Calculations on titanium(III) nitride [Fm-3m, no. 225] (in the unit cell of HfN) with PBEsol yield a C44 of 134.2 GPa, a Poisson's ratio (Voigt–Reuss–Hill average) of 0.142, a longitudinal sound speed in the polycrystalline material of 7.372 km/s, a transverse sound velocity vt of the polycrystalline aggregate of 4.761 km/s and a Debye characteristic temperature from elastic data of 691.1 K. As measured, unstrained TiN (B1, Fm-3m) has a Debye temperature of 636 K (calorimetric, computed per mole of metal atoms, not per mole of all atoms, low-temperature specific heat). As measured, unstrained TiN (Fm-3m) has a Poisson's ratio of 0.23 (298 K), a longitudinal speed of sound of 9.4 km/s (Brillouin scattering) and a transverse speed of sound of 5.72 km/s (Brillouin scattering). As measured, unstrained TiN (cubic, Fm-3m) has a C44 of 163 GPa.

With MACE-MPA-0 (machine-learned potential), we obtain for Pt3Pd5Si4 [P3m1] a C44 of 74.03 GPa, a Poisson's ratio (Voigt–Reuss–Hill average) of 0.344, a longitudinal sound speed in the polycrystalline material of 4.472 km/s, a transverse sound velocity vt of the polycrystalline aggregate of 2.183 km/s and a Debye characteristic temperature from elastic data of 293.5 K.

With MACE-MPA-0 (machine-learned potential), we obtain for In3Te2S [I4/mmm, no. 139] a C44 of 10.49 GPa, a Poisson's ratio (Voigt–Reuss–Hill average) of 0.325, a longitudinal sound speed in the polycrystalline material of 3.039 km/s, a transverse sound velocity vt of the polycrystalline aggregate of 1.548 km/s and a Debye characteristic temperature from elastic data of 168.0 K.

With PET-OMat-S (machine-learned potential), we obtain for Li2VNbO6 [R3] a C44 of 28.48 GPa, a Poisson's ratio (Voigt–Reuss–Hill average) of 0.325, a longitudinal sound speed in the polycrystalline material of 6.099 km/s, a transverse sound velocity vt of the polycrystalline aggregate of 3.104 km/s and a Debye characteristic temperature from elastic data of 474.1 K.

Calculations on B2 RhAl [Pm-3m] with PBEsol yield a C44 of 120.3 GPa, a Poisson's ratio (Voigt–Reuss–Hill average) of 0.297, a longitudinal sound speed in the polycrystalline material of 6.504 km/s, a transverse sound velocity vt of the polycrystalline aggregate of 3.497 km/s and a Debye characteristic temperature from elastic data of 492.7 K.

Calculations on Ti3Nb2N5 [R-3m, no. 166] with MACE-MPA-0 (machine-learned potential) yield a C44 of 196.9 GPa, a Poisson's ratio (Voigt–Reuss–Hill average) of 0.283, a longitudinal sound speed in the polycrystalline material of 8.376 km/s, a transverse sound velocity vt of the polycrystalline aggregate of 4.609 km/s and a Debye characteristic temperature from elastic data of 708.5 K.

With non-SCC DFTB (tight binding), we obtain for low cristobalite (silicon(IV) oxide) a C44 of 70.90 GPa. As measured, it has a C44 of 67.2 GPa (single crystal, Brillouin scattering).

Calculations on Cu2GaAlO4 [P-3m1, no. 164] with SevenNet-l3i5 (machine-learned potential) yield a C44 of 32.46 GPa, a Poisson's ratio (Voigt–Reuss–Hill average) of 0.327, a longitudinal sound speed in the polycrystalline material of 6.707 km/s, a transverse sound velocity vt of the polycrystalline aggregate of 3.399 km/s and a Debye characteristic temperature from elastic data of 513.6 K.

Calculations on In4GaSb2As3 [R3m, no. 160] with PET-MAD-S 1.6 (machine-learned potential) yield a C44 of 22.27 GPa.

With PET-OMat-S (machine-learned potential), we obtain for TaRuCo2 [P4/mmm, no. 123] a C44 of 157.6 GPa.

Calculations on Cu [Fm-3m] with PBEsol yield a C44 of 92.39 GPa, a Poisson's ratio (Voigt–Reuss–Hill average) of 0.341, a longitudinal sound speed in the polycrystalline material of 5.128 km/s, a transverse sound velocity vt of the polycrystalline aggregate of 2.517 km/s and a Debye characteristic temperature from elastic data of 374.6 K. Experimentally, Cu (Fm-3m) has a C44 of 75.4 GPa (at room temperature, by averaging published measurements, on single crystals), a Poisson's ratio of 0.35 (fcc, 293 K), a longitudinal speed of sound of 5 km/s (298 K), a transverse speed of sound of 2250 m/s (polycrystal, ultrasonic) and a Debye temperature of 342 K (from elastic constants).

With MACE-MPA-0 (machine-learned potential), we obtain for Ni3Cu4 [I4/mmm, no. 139] a C44 of 97.75 GPa, a Poisson's ratio (Voigt–Reuss–Hill average) of 0.323, a longitudinal sound speed in the polycrystalline material of 5.187 km/s, a transverse sound velocity vt of the polycrystalline aggregate of 2.651 km/s and a Debye characteristic temperature from elastic data of 391.6 K.

Calculations on Ag [Fm-3m] with PBE yield a C44 of 41.24 GPa, a Poisson's ratio (Voigt–Reuss–Hill average) of 0.364, a longitudinal sound speed in the polycrystalline material of 3.567 km/s, a transverse sound velocity vt of the polycrystalline aggregate of 1.647 km/s and a Debye characteristic temperature from elastic data of 211.4 K. Measurements on it find a C44 of 44.3 GPa (single crystal, 293 K, ultrasonic), a Poisson's ratio of 0.37 (fcc, 298 K), a longitudinal speed of sound of 3.686 km/s (298 K), a transverse speed of sound of 1.6 km/s (isotropic) and a Debye temperature of 225 K (bulk).

With MACE-MPA-0 (machine-learned potential), we obtain for Ni2SiAl [P4/mmm] a C44 of 88.13 GPa, a Poisson's ratio (Voigt–Reuss–Hill average) of 0.387, a longitudinal sound speed in the polycrystalline material of 6.199 km/s, a transverse sound velocity vt of the polycrystalline aggregate of 2.658 km/s and a Debye characteristic temperature from elastic data of 396.5 K.

With PET-OMat-S (machine-learned potential), we obtain for In2PSb [R3m, no. 160] a C44 of 19.12 GPa.

Calculations on HfTaV4 [R-3m, no. 166] with PET-MAD-S 1.6 (machine-learned potential) yield a C44 of 54.78 GPa.

With SevenNet-0 (machine-learned potential), we obtain for YAgOSe [R3m, no. 160] a C44 of 20.49 GPa, a Poisson's ratio (Voigt–Reuss–Hill average) of 0.369, a longitudinal sound speed in the polycrystalline material of 3.841 km/s, a transverse sound velocity vt of the polycrystalline aggregate of 1.750 km/s and a Debye characteristic temperature from elastic data of 221.9 K.

With PET-OMat-S (machine-learned potential), we obtain for Ca2MnNiO6 [P4/mmm, no. 123] a C44 of 48.66 GPa.

Calculations on Ta4WZrC6 [P3m1, no. 156] with PET-OMAD-S (machine-learned potential) yield a C44 of 207.3 GPa.

Calculations on NbMoN2 [P-6m2] with SevenNet-0 (machine-learned potential) yield a C44 of 56.91 GPa.

Calculations on Hg2SSe [R3m, no. 160] with PBEsol yield a C44 of 12.64 GPa, a Poisson's ratio (Voigt–Reuss–Hill average) of 0.377, a longitudinal sound speed in the polycrystalline material of 3.098 km/s, a transverse sound velocity vt of the polycrystalline aggregate of 1.377 km/s and a Debye characteristic temperature from elastic data of 153.7 K.

Calculations on Zn6As3P [R-3m, no. 166] with PET-MAD-S 1.6 (machine-learned potential) yield a C44 of 28.93 GPa.

With PET-OMat-S (machine-learned potential), we obtain for LiLa2ZnIn2 [P-6m2, no. 187] a C44 of 19.29 GPa, a Poisson's ratio (Voigt–Reuss–Hill average) of 0.325, a longitudinal sound speed in the polycrystalline material of 3.175 km/s, a transverse sound velocity vt of the polycrystalline aggregate of 1.617 km/s and a Debye characteristic temperature from elastic data of 180.6 K.

Calculations on Sr3Hf2TaO9 [P4/mmm, no. 123] with MACE-MPA-0 (machine-learned potential) yield a C44 of 68.51 GPa, a Poisson's ratio (Voigt–Reuss–Hill average) of 0.274, a longitudinal sound speed in the polycrystalline material of 6.160 km/s, a transverse sound velocity vt of the polycrystalline aggregate of 3.435 km/s and a Debye characteristic temperature from elastic data of 473.2 K.